Computed values

PBE+D3(BJ) gives wurtzite GaAs a bulk modulus of 67 GPa. Experiment gives GaAs (F-43m) a bulk modulus of 74.8 GPa.
PBE+D3(BJ) gives Bi2OTe2 (P4/nmm) a bulk modulus of 55 GPa.
PET-OMat-S (machine-learned potential) gives Fe3TeO6 (R3) a bulk modulus of 119 GPa.
SevenNet-0+D3(BJ) (machine-learned potential) gives cubic perovskite YAlO3 (Pm-3m) a bulk modulus of 204 GPa. Experiment gives YAlO3 (Pnma) a bulk modulus of 192 GPa.
PET-OMAD-S (machine-learned potential) predicts that In2Sb2SeTe5 (Cm) has a bulk modulus of 35 GPa.
r²SCAN+D3(BJ) gives HgMg3S2Se2 (P3m1) a bulk modulus of 56 GPa.
PET-OMAD-S (machine-learned potential) gives La2AgGaSb4 (lanthanum silver gallium antimonide) (P-4m2) (remark: doubtful: it relaxed to a cell whose proportions differ from the given one's by over 8%) a bulk modulus of 59 GPa.
MACE-MPA-0 (machine-learned potential) gives Ga2In3P5 (Imm2) a bulk modulus of 73 GPa.
SevenNet-l3i5 (machine-learned potential) gives face-centered cubic Au a bulk modulus of 139 GPa. In the lab, it shows a bulk modulus of 173.2 GPa (fcc, 293 K).
EAM (force field) gives FeCoPt2 (F-43m) a bulk modulus of 256 GPa.
r2SCAN predicts that Hf2N2Se (P-3m1) has a bulk modulus of 172 GPa.
PBE gives rutile HfO2 (P42/mnm) a bulk modulus of 213 GPa. Measurements on HfO2 (PbCl2 type, Pnma) find a bulk modulus of 340 GPa.
PET-OMAD-S (machine-learned potential) gives NbTi2W3N6 (niobium titanium tungsten nitride) (P3m1) a bulk modulus of 326 GPa.
SevenNet-l3i5 (machine-learned potential) predicts that ZrHf3N4 (zirconium hafnium nitride) (R-3m) has a bulk modulus of 257 GPa.
r2SCAN predicts that ThPd4Al8 intermetallic (I4/mmm) has a bulk modulus of 136 GPa.
MACE-MPA-0 (machine-learned potential) gives Ca2TiPbO6 (P4/mmm) a bulk modulus of 146 GPa.